| compound | symmetry | case | theory | result | measured |
|---|---|---|---|---|---|
| willemite-II Si3N4 | I-43d | - | r2SCAN | mass density 3.49 g/cm^3; energy relative to competing phases 100 meV/atom; cohesive energy (E_coh) 5.91 eV/atom | Si3N4 (phase not stated): density 3.1 g/cm³ (bulk); Si3N4 (α, P31c): cohesive energy 3993.2 kJ/mol, or 5.9124 eV per atom |
| Fe4CoAl(110) surface | No. 123 | - | r2SCAN | E_vac − EF 4.81 eV | - |
| Ca2Ni9B | No. 191 | elements: metals | r2SCAN | formation energy of the most stable exchange antisite pair 1.53 eV | - |
| titania | No. 60 | - | HSE06 | calculated E_gap 3.90 eV | TiO2 (anatase, I41/amd): band gap 3.3 eV (powder, UV-vis diffuse reflectance) |
| ZrAg3(100) surface | No. 139 | - | r2SCAN | E_vac − EF 4.11 eV | - |
| FeB-type hafnium monosilicide | - | - | r2SCAN | mean energy for a set of vacant lattice sites 2.31 eV | - |
| HfRe | Pm-3m | - | PBEsol | compression modulus 224 GPa | - |
| Ca4TiSnGe4F30 | No. 148 | - | r2SCAN | volume 14.6 Å3/atom | - |
| Zn2Fe3RhO8 | P4332 | - | r2SCAN+U | mass density 5.81 g/cm^3; energy relative to competing phases -8 meV/atom | - |
| Ca2Pd2Ga(001) surface | No. 71 | - | r2SCAN | surface formation energy 0.75 J/m^2 | - |
| Zr3GeC2 | No. 194 | - | r2SCAN | compression modulus 172 GPa | - |
| Hf3TiTa4Si9P3S4 | No. 99 | - | r2SCAN | mass density 7.85 g/cm^3; energy relative to competing phases 50 meV/atom; cohesive energy (E_coh) 5.87 eV/atom; DOS at the Fermi level 0.19 per eV per atom | - |
| RaBiO2(BO3) | No. 190 | - | r2SCAN | ion-clamped dielectric constant (r²SCAN) 3.85 | - |
| BaCu3Ni3Mn(P2O7)4 | P2 | - | r2SCAN+U | volume 11.2 Å3/atom | - |
| YFeB4 | No. 55 | - | r2SCAN | formation energy -0.59 eV/atom | - |
| silver monofluoride | No. 63 | - | HSE06 | calculated E_gap 1.51 eV | AgF (rocksalt, Fm-3m): band gap 2.8 eV (indirect) |
| Si5As6O25 | No. 1 | - | r2SCAN | mass density 3.44 g/cm^3; energy relative to competing phases 36 meV/atom; cohesive energy (E_coh) 5.03 eV/atom | - |
| NaLiS | No. 129 | - | r2SCAN | volume 17.4 Å3/atom | - |
| Cu2Nb2Se3S | No. 11 | - | r2SCAN+rVV10 | volume 19.6 Å3/atom | - |
| Ti3Mo3Te2Se5S5 | No. 8 | - | r2SCAN | calculated E_gap 0.00 eV | - |
| NbPtIn | F-43m | - | HSE06 | calculated E_gap 1.02 eV | - |
| Mo2SbAs3Te4 | No. 156 | - | HSE06+D3 | volume 23.4 Å3/atom | - |
| LaNiGe3 | I4mm | (101) surface, no spin | r2SCAN | surface formation energy 1.11 J/m^2 | - |
| Ti4WO11 | No. 11 | - | DD-r2SCANH with spin-orbit coupling | DD-r2SCANH minimum direct gap minus fundamental gap 0.65 eV | - |